Benchmark for C6H7ClINO4 (P-1)

### Volume
| source | value | notes |
|---|---|---|
| r²SCAN+rVV10 | 11.24 Å³/atom | calculated |
| lab | 11.91 Å³/atom | 298 K, diffraction |